Simulation summary

| crystal | space group | case | theory | remark | result | observed |
|---|---|---|---|---|---|---|
| Ge6PbSnTe8 | Cm | - | revPBE | doubtful | mean electron mass 0.25 m_e | - |
| wurtzite aluminium phosphide (10-10) surface | P63mc | slab thickness = 10.0 Å | DFT (LDA) | doubtful: it includes the strain energy of another functional's geometry | surface energy 0.98 J/m2 | - |
| 4H-carborundum (10-10) surface | - | H-terminated 5.3 Å slab | DFT-PBEsol | - | ionization energy 5.09 eV | - |
| TaMo3S8 | - | sheet | DFT-PBEsol | doubtful: the cell and its end members may not have kept one structure | energy of mixing from MoS2 and TaS2 as such sheets 15.27 meV/atom | - |
| MnS2Zn | - | (110) slab, thickness ≈ 7 Å, indexed as {100} in the underlying cubic cell, Sn substituted for the outermost Mn | DFT-PBE | - | work function 3.76 eV | - |
| TaMoSe2Te2 | P3m1 | In substituting for Mo, 1 in 4 | PET-MAD-S 1.6 (machine-learned potential) | doubtful: it includes the strain energy of another functional's geometry | substitution energy 2.45 eV | - |
| alpha-SnO | P4/nmm | sheet, 4 layers | vdW-DF-C09 | - | electron affinity 3.88 eV | SnO (P4/nmm): electron affinity 3.8 eV (printed film about 4 nm thick, UPS) |
| perovskite calcium ruthenium trioxide | - | - | DFT-PBEsol | - | volume 11.1 Å³/atom | volume 11.29 Å³/atom (diffraction) |
| Al4N6ScY | Cm | point defect C_N (next to 2 Al), 16.7% C doping | DFT-PBE | - | theoretical widest gap near the Fermi level 1.338 eV; theoretical gap between filled and empty levels 0.000 eV | - |
| Ge2SiN4 | P21/m | - | DFT-PBEsol | - | volume 11.9 Å³/atom | - |
| C2CaCdO6 | P21/c | - | mBJ | doubtful | hole mass (harmonic mean over directions) 3.711 m_e | - |
| MoSi4W (100) surface | Cmmm | slab thickness = 11.2 Å | DFT-PBE | - | work function 4.22 eV | - |
| In2Al3P4As | R3m | Ge substituting for In (next to 4 P), 1 in 8 | DFT-PBEsol | - | substitution energy 1.02 eV | - |
| KF (potassium fluoride) | Fm-3m | (110) slab, slab thickness = 9.4 Å | HSE06@PBE | - | ionization energy 7.41 eV | KF (Fm-3m): ionisation energy 10.44 eV (photoelectric threshold) |
| Mo3SSe5 | Cm | - | PBE+D3(BJ) | - | volume 19.3 Å³/atom | - |
| Ag4Li3Zn | Im-3m | - | DFT-r2SCAN | - | energy of formation -0.17 eV/atom | - |